Simulation summary

- monoclinic SrNiIO₆ (C2, monoclinic): r²SCAN volume 13.4 Å³ per atom
- Fr2HgPo2 (C2/m): r²SCAN+rVV10 volume 51.4 Å³ per atom
- orthorhombic BaAu₅Sn₂ (Immm, orthorhombic): r²SCAN volume 23.5 Å³ per atom
- BaPd2SnSb (P4/nmm): r²SCAN volume 24.4 Å³ per atom
- tetragonal Ca₂MgPt₃Si₄ (P-4m2, tetragonal): r²SCAN volume 17.9 Å³ per atom
- orthorhombic Pr₂ZrSe₅ (Pnma, orthorhombic): r²SCAN volume 25.0 Å³ per atom
- NbRuRhPt (Pmmm): r²SCAN volume 14.8 Å³ per atom
- monoclinic Cu(CO)(HSO₄) (P2₁/c, monoclinic): r²SCAN+rVV10 volume 12.6 Å³ per atom [lab value: volume 14.00 Å³/atom (diffraction)]
- Cs2WI2Cl4 (I4/mmm): r²SCAN+U+rVV10 volume 34.3 Å³ per atom
- KNbO3 (Pm-3m): r²SCAN volume 12.8 Å³ per atom [lab value: KNbO3 (P4mm): volume 12.98 Å³/atom (diffraction)]
- Fe2Co4Zn2C (I4/mmm): r²SCAN volume 11.0 Å³ per atom
- trigonal TlNpMoO₆ (P-31c, trigonal): r²SCAN volume 17.5 Å³ per atom
- hexagonal MgNi₂Sn (P6₃/mmc, hexagonal): r²SCAN volume 15.3 Å³ per atom [lab value: MgNi2Sn (Fm-3m): volume 14.17 Å³/atom (diffraction)]
- tetragonal LaMgAu₂Ga (I-4m2, tetragonal): r²SCAN volume 21.9 Å³ per atom
- monoclinic Pu₂Ti₂O₇ (C2/m, monoclinic): r²SCAN+U volume 16.0 Å³ per atom
- hexagonal Ba₂Sr₃Ge₃Si₄ (P-62m, hexagonal): r²SCAN volume 27.2 Å³ per atom
- tetragonal Zr₂NiRhCu₂In₂ (P-4m2, tetragonal): r²SCAN volume 16.3 Å³ per atom
- monoclinic IrCu₇Zn₃ (Cm, monoclinic): r²SCAN volume 12.8 Å³ per atom
- ScMgRh (Pnma): r²SCAN volume 18.3 Å³ per atom
- Y5Ir4Pd (P4/mmm): r²SCAN volume 20.2 Å³ per atom
- monoclinic KTlAgI₃ (P2₁/m, monoclinic): r²SCAN+rVV10 volume 39.5 Å³ per atom
- monoclinic Ca₆Au₃Zn (P2₁/m, monoclinic): r²SCAN volume 29.1 Å³ per atom
- PbFCl-type HoSF: r²SCAN volume 15.8 Å³ per atom [lab value: volume 16.11 Å³/atom (diffraction)]
- AgScTe2 (P-4m2): r²SCAN+rVV10 volume 31.2 Å³ per atom
- rhombohedral CaScAu₄Al₂ (R-3m, rhombohedral): r²SCAN volume 19.2 Å³ per atom
- IrGa3 (P42/mnm): r²SCAN volume 17.6 Å³ per atom
- rhombohedral TlAgSr₂I₆ (R3, rhombohedral): r²SCAN+rVV10 volume 42.2 Å³ per atom
- tetragonal Ni₁₂Al₃Ge (P4/mmm, tetragonal): r²SCAN volume 11.0 Å³ per atom
- hexagonal Zn₂Co₃O₈ (P6₃mc, hexagonal): r²SCAN+U volume 9.8 Å³ per atom
- orthorhombic VMoNi₆ (Pmm2, orthorhombic): r²SCAN volume 11.2 Å³ per atom
- orthorhombic C₁₀H₁₀Cl₆N₂Pt (Ibam, orthorhombic): r²SCAN+rVV10 volume 12.3 Å³ per atom
- C16H17ClN2O4 (P-1): r²SCAN+rVV10 volume 9.4 Å³ per atom